Calculated properties

Cd$_3$B$_2$Si$_3$C$_2$ (P$\bar{6}$m2) by PBE => calculated density 5.273 g/cc, average nearest-neighbor distance 2.155 Å, a-axis length 3.513 Å, lattice constant c 13.77 Å, d$_{avg}$ (Si site to first-shell neighbours) 2.075 Å
Sr$_2$HfTiO$_6$ (P4/mmm), ε_[100] = +2%, uniaxial by PBEsol => electron effective mass m* 0.61 m0
ordered GaP$_{0.5}$Sb$_{0.5}$ (P$\bar{4}$m2) by PBEsol => average volume per atom 24.1 Å³/atom
CoBr$_2$ (cobalt bromide), ultrathin sheet, uniaxial ε = +0.8% along the shortest lattice translation by PBEsol => DOS within ~0.2 eV of E$_F$ 1.603 states/eV per atom, spin polarization around the Fermi energy -90.13 %, largest local magnetic moment (spin contribution) 2.363 μ_B, strain energy 0.076 meV/atom, uniaxial membrane stress (negative in compression) 0.171 N/m
Sb$_2$S$_3$ (antimony sulfide), ultrathin sheet by HSE06 => calculated E$_g$ (direct) 1.440 eV
HfNbCrN3 (P3m1), +1% uniaxial strain along [0001] by SevenNet-l3i5 (machine-learned potential) => average volume per atom 10.5 Å³/atom
Li2Sn2O5 (Ccc2), +1.5% uniaxial strain along [010] by PBE+D3(BJ) => orientationally averaged effective hole mass (harmonic average) 3.320 m0
ordered Sn$_{0.3}$Ge$_{0.4}$Si$_{0.3}$ (Cm) by GFN1-xTB (tight binding) => minimum optical phonon frequency ω$_{min}$ at the Γ point (imaginary modes negative) 32.13 cm⁻¹
SiO$_2$ (silicon dioxide) (C222$_1$), (001) biaxial strain, ε = -1% by BKS (force field) => average volume per atom 14.5 Å³/atom; vs experimental value: unstrained SiO2 (C2221): volume 15.08 Å³/atom (diffraction)
ordered PbS$_{0.2}$Te$_{0.8}$ (I4/mmm) by PBE => E$_{form}$ -0.41 eV/atom
RbGaOSe (Pmm2) by PW91 (remark: doubtful: it includes the strain energy of another functional's geometry) => E$_{form}$ -1.12 eV/atom
WO3 (P1), -2.25% biaxial strain in the (001) plane, other dimensions held by BLYP => calculated E$_{gap}$ 2.54 eV; vs experimental value: WO3 (P21/c): band gap 2.6 eV (n-type)